First-principles data

EAM (force field) run on orthorhombic FeNiPd (Imm2), -1% uniaxial strain parallel to [010] finished: average volume per atom = 12.6 Å³/atom
r2SCAN meta-GGA run on hexagonal BaO3Zr (P6_3/mmc) finished: average volume per atom = 15.5 Å³/atom [experiment: BaO3Zr (Pm-3m): volume = 14.73 Å³/atom (diffraction)]
PET-OMAD-S (machine-learned potential) run on hexagonal C2SiZr (P6_3mc) finished: average volume per atom = 13.2 Å³/atom
PET-MAD-S 1.6 (machine-learned potential) run on monoclinic N5Sc3Y2 (C2/m) finished: average volume per atom = 12.7 Å³/atom